BiHg4S2Cl5 (space group P21, #4) by HSE06 → calculated energy gap 3.26 eV; vs experiment: band gap 2.52 eV (powder, diffuse reflectance)
monoclinic Ga2O3 by evGW0 → calculated energy gap 5.12 eV; vs experiment: band gap 4.6 eV (beta, monoclinic, powder, 300 K, diffuse reflectance)
Tl6PbI8 (space group Fm-3m, #225) by HSE06 → calculated energy gap 2.66 eV
In2SnI8 (space group C2/m, #12) by r²SCAN+rVV10 → calculated energy gap 1.62 eV
SrIr4Ge6 (space group I-42m, #121) by r2SCAN → calculated energy gap 0.00 eV
YInS3 (space group P21/m, #11), start: r²SCAN by GW (G0W0 from r²SCAN) → calculated energy gap 3.51 eV
Y3Cu4InW8O32 (space group C2, #5), ISPIN = 1 by HSE06 → calculated energy gap 2.34 eV
HgAl2Te4 (space group I-4, #82) by HSE06 → calculated energy gap 1.92 eV
CuGa2AsSe2 (space group Cm, #8) by HSE06+D3 → calculated energy gap 1.28 eV
Ba3ZnTiWO9 (space group P63mc, #186) by HSE06 → calculated energy gap 4.49 eV
BaLa2MgO5 (space group Immm) by DD-RSH-CAM with spin-orbit coupling → calculated energy gap 5.17 eV
ordered HgSe0.75S0.25 (space group Pmn21, #31) by HSE06 → calculated energy gap 0.00 eV
Zr8Ge7RuO32 (space group C2, #5) by HSE06 → calculated energy gap 2.43 eV
C2H2N6 (space group P21/c, #14) by DD-r²SCANH → calculated energy gap 6.29 eV
Sr2SiTe2S2 (space group P21/m, #11) by HSE06 → calculated energy gap 1.72 eV
CrSi23O48 (space group C2, #5) by HSE06 → calculated energy gap 4.25 eV
barium chlorapatite (Ba5(PO4)3Cl) by HSE06 → calculated energy gap 6.85 eV
Zn15Be16SnTe32 (space group I-4m2, #119) by HSEsol → calculated energy gap 1.44 eV
VBe15Si16As32 (space group I-4, #82) by r²SCANh → calculated energy gap 0.77 eV
ZrP2O6F2 (space group P-3m1, #164) by r²SCAN+D4 → calculated energy gap 4.83 eV
V2Mn4Al3 (space group P-3m1, #164) by r2SCAN → calculated energy gap 0.00 eV
As2Te2S (space group R-3m, #166) by HSE06 → calculated energy gap 1.01 eV
Y3O4Br (space group Cmcm, #63) by HSE06 → calculated energy gap 5.78 eV
Sr3Sc2O6 (space group I4/mmm) by r2SCAN → calculated energy gap 3.02 eV
In4SnSe8 (space group R3m, #160) by HSE06 → calculated energy gap 0.45 eV
Ba3SrLa8F32 (space group Cm, #8), ISPIN = 1 by PBE0 → calculated energy gap 9.94 eV
mazorite (Ba3(PO4)2) by HSE06 → calculated energy gap 7.00 eV
NaLa2TaO6 (space group P21/c) by HSE06 → calculated energy gap 5.71 eV
Cs12Pb11ZnBr24Cl12 (space group C2/m), no spin by HSEsol → calculated energy gap 3.73 eV
Pb2O3 (space group P21/c, #14) by HSE06 → calculated energy gap 2.00 eV
As2Te2Se (space group R-3m, #166) by HSE06+D3 → calculated energy gap 0.70 eV; vs experiment: As2Te2Se (amorphous): optical gap 0.83 eV (298 K, glass; edge at 15% transmission, 0.178 cm thick (absorption about 8 cm-1), optical transmission)
Rb2InGe4As7 (space group Cm, #8) by HSE06 → calculated energy gap 0.09 eV